Computed values

DFT-HSE06 gives Cs5Br3I2 [C2/m] a calculated widest gap in the density of states around EF of 4.928 eV and a calculated HOMO-LUMO gap of 4.928 eV.
HISS gives ditantalum pentoxide [Cmmm, no. 65] a calculated widest gap in the density of states around EF of 4.417 eV and a calculated HOMO-LUMO gap of 4.417 eV. When Ta2O5 (phase not stated) is measured, the band gap is 4.0 eV (approximate).
DFT-HSE06 gives Ag replacing Zn (AgZn) (site 2 of 2) in monoclinic zinc diphosphide (sublattice concentration 1/16) a calculated widest gap in the density of states around EF of 1.316 eV and a calculated HOMO-LUMO gap of 0.000 eV. In experiments on undoped ZnP2 (black modification (type 2), P21/c), the band gap is 1.6 eV (single crystal, 2 K, from D exciton series, E perpendicular to c).
DFT-HSE06 gives In replacing Al (InAl) in magnesium aluminum selenide (MgAl2Se4) [P-42m, no. 111] (sublattice concentration 1/8) a calculated widest gap in the density of states around EF of 2.818 eV and a calculated HOMO-LUMO gap of 2.818 eV.
r²SCAN+D3(BJ) predicts that Ag substituting for Sr (8-fold site) in β-Sr2SiO4 [P21/c] (1 in 8) has a calculated widest gap in the density of states around EF of 3.876 eV and a calculated HOMO-LUMO gap of 0.715 eV.
DFT-r2SCAN gives a neutral F vacancy (VF) in niobium gallium fluoride (NbGaF6) [R-3, no. 148] (supercell size: 32 atoms) a calculated widest gap in the density of states around EF of 2.729 eV and a calculated HOMO-LUMO gap of 0.355 eV.
GW (G0W0@r²SCAN) predicts that a neutral Y-on-In antisite (site 2 of 2) in CsYIn2Br6 [R3] (30-atom cell) has a calculated widest gap in the density of states around EF of 2.402 eV and a calculated HOMO-LUMO gap of 1.187 eV.
RS-DDH gives Co replacing Ga (CoGa) in wurtzite gallium monophosphide [P63mc, no. 186] (sublattice concentration 1/18) (remark: doubtful) a calculated widest gap in the density of states around EF of 0.723 eV. Experimentally, GaP (P63mc) has a band gap of 2.19 eV (nanostructure, film, 10 K, photoluminescence excitation).
DFT-HSE06 gives perovskite barium metastannate a calculated widest gap in the density of states around EF of 2.519 eV and a calculated HOMO-LUMO gap of 2.519 eV. In the lab, BaSnO3 (Pm-3m) shows a band gap of 2.99 eV (cubic perovskite, single crystal, 297 K, indirect, optical transmission).
DFT-PBEsol predicts that a neutral Hf vacancy (VHf) in hafnium zirconate [I41md, no. 109] (supercell size: 48 atoms) has a calculated widest gap in the density of states around EF of 3.521 eV and a calculated HOMO-LUMO gap of 0.029 eV.
DFT-PBEsol predicts that Föppl-structure dilithium peroxide has a calculated widest gap in the density of states around EF of 2.202 eV and a calculated HOMO-LUMO gap of 2.202 eV. Experiment gives it an optical gap of 3.0 eV (powder, 295 K, UV/Vis diffuse reflectance).
DFT-HSE06 predicts that Se replacing S (SeS) (site 3 of 3) in cadmium mercury sulfide (CdHg2S3) [Cc, no. 9] (sublattice concentration 1/18) has a calculated widest gap in the density of states around EF of 0.880 eV and a calculated HOMO-LUMO gap of 0.880 eV.